RbLiSnCl6 (space group P312) / WC / theoretical band gap 3.07 eV
BeGeN2, (110) film, ≈7-Å-thick layer with the outermost Be substituted by Cd, indices in the ordered crystal's lattice basis / HISS+SOC / theoretical band gap 2.14 eV
HfSnS4 (space group Imma) / r2SCAN meta-GGA / theoretical band gap 0.76 eV
tetragonal CoCuPt2(1 0 0) (space group I4/mmm), film thickness 3.8 Å / r2SCAN meta-GGA / theoretical band gap 0.00 eV
hexagonal Se2Zr (space group P-6m2), sheet, 5-layer slab / HSE03 / theoretical band gap 0.40 eV [measured: Se2Zr (P-3m1): band gap = 1.1 eV (film, doped, 1 layer, 300 K, ARPES)]
orthorhombic Al2Ca3Si2(0 1 0) (space group Immm), film thickness 11.1 Å / r2SCAN meta-GGA / theoretical band gap 0.00 eV
hexagonal Ag2AsBa2Sb(11-20) (space group P-6m2), film thickness 4.7 Å / HISS / theoretical band gap 1.52 eV
AgAt (space group F-43m) / GGA-PBEsol / theoretical band gap 0.29 eV